DFT results

PET-OMAD-S (machine-learned potential) gives V2Ti5C2N5 [No. 160] ((0001) in-plane biaxial strain of -3%) a mean atomic volume of 9 Å³ per atom.
r2SCAN meta-GGA gives YGa5N6 [P-3m1] a mean atomic volume of 10 Å³ per atom.
GFN1-xTB (tight binding) gives 2H-WSe2 ((0001) in-plane biaxial strain of +0.5%) a mean atomic volume of 19 Å³ per atom. In experiments on unstrained WSe2 (P63/mmc), the volume is 20.15 Å³/atom (diffraction).
Stillinger-Weber (force field) gives ZnCdS2 [No. 115] ((001) in-plane biaxial strain of +0.75%) a mean atomic volume of 22 Å³ per atom.
PBE+D3(BJ) predicts that In6Te2Se3S [No. 8] ((010) in-plane biaxial strain of -1.5%) has a mean atomic volume of 30 Å³ per atom.
DFT (PBEsol) predicts that Sc3YSb4 [No. 166] has a mean atomic volume of 26 Å³ per atom.
DFT (PBE) gives BiCs4SbCl12 [No. 164] a mean atomic volume of 38 Å³ per atom.
EAM (force field) predicts that Co7Mo3Ti3 [No. 160] has a mean atomic volume of 14 Å³ per atom.
rigid-ion Morse (force field) gives SnSiO4 [No. 65] (+1% axial strain in the [100] direction) a mean atomic volume of 10 Å³ per atom.
PET-OMat-S (machine-learned potential) gives TiZrSi2 [No. 31] ((010) in-plane biaxial strain of -1%) a mean atomic volume of 16 Å³ per atom.
WC gives GeSi7 [No. 25] (at a pressure of 2 GPa) a mean atomic volume of 20 Å³ per atom.
PET-MAD-S 1.6 (machine-learned potential) gives SnHfZn2N4 [No. 7] (-0.75% axial strain in the [010] direction) a mean atomic volume of 13 Å³ per atom.
PET-OMAD-S (machine-learned potential) gives Si2GeSn [P3m1] (+0.75% uniaxial strain along [11-20]) a mean atomic volume of 24 Å³ per atom.
MACE-MPA-0+D3(BJ) (machine-learned potential) predicts that Sn2GeSiO8 [No. 65] has a mean atomic volume of 10 Å³ per atom.
DFT (PBE) predicts that SiSn [No. 221] has a mean atomic volume of 21 Å³ per atom.
CHGNet 0.3.0 (machine-learned potential) predicts that HgZnCd2Mg2Te6 [No. 5] has a mean atomic volume of 34 Å³ per atom.
r2SCAN meta-GGA predicts that gamma-HMnO2 (at a pressure of 16 GPa) has a mean atomic volume of 8 Å³ per atom. Experimentally, HMnO2 (P21/c) at ambient pressure has a volume of 8.45 Å³/atom (diffraction).
DFT (PBEsol) predicts that Ga6Se7 [No. 11] ((001) in-plane biaxial strain of +0.5%) has a mean atomic volume of 21 Å³ per atom.
EAM (force field) predicts that NiCuAl [Cm] (+2.4% uniaxial strain along [001]) (remark: doubtful: it relaxed to a cell whose proportions differ from the given one's by over 8%) has a mean atomic volume of 13 Å³ per atom.
DFT (PBE) gives V2Ti3Ge3 [No. 193] a mean atomic volume of 15 Å³ per atom.
r2SCAN meta-GGA predicts that NbHfO4 [No. 4] has a mean atomic volume of 11 Å³ per atom.
DFT (PBEsol) predicts that AuPtFe6 [No. 123] (-0.75% axial strain in the [110] direction) has a mean atomic volume of 13 Å³ per atom.
DFT (PBEsol) gives SnGeSi12 [R3m] (-0.75% biaxial strain in the (0001) plane) a mean atomic volume of 21 Å³ per atom.
MACE-MPA-0 (machine-learned potential) gives Al8Ag3Ti [No. 21] a mean atomic volume of 18 Å³ per atom.
CHGNet 0.3.0 (machine-learned potential) gives MnTe [No. 63] ((001) in-plane biaxial strain of +4.5%) (remark: doubtful) a mean atomic volume of 24 Å³ per atom. As measured, unstrained MnTe (P63/mmc) has a volume of 25.08 Å³/atom (diffraction).
DFT (PBE) gives Sn2Ru [No. 136] a mean atomic volume of 25 Å³ per atom. As measured, Sn2Ru (I4/mcm) has a volume of 19.37 Å³/atom (diffraction).
PBE+D3(BJ) gives InGa3Te4 [P3m1] a mean atomic volume of 31 Å³ per atom.
PBE+D3 gives Zn3HgTe4 [No. 156] a mean atomic volume of 31 Å³ per atom.
CHGNet 0.3.0 (machine-learned potential) predicts that cubic MnLaO3 (at a pressure of 6 GPa) has a mean atomic volume of 12 Å³ per atom. Experiment gives MnLaO3 (Pnma) at ambient pressure a volume of 12.24 Å³/atom (298 K, diffraction).
DFT (PBE) gives SnZrPbBaO6 [No. 25] a mean atomic volume of 15 Å³ per atom.
rigid-ion Morse (force field) predicts that Zr2SrBaO6 [No. 123] ((001) in-plane biaxial strain of +1.2%) has a mean atomic volume of 15 Å³ per atom.
MACE-MPA-0 (machine-learned potential) predicts that Pb2SeTe [No. 99] (+1% axial strain in the [001] direction) has a mean atomic volume of 34 Å³ per atom.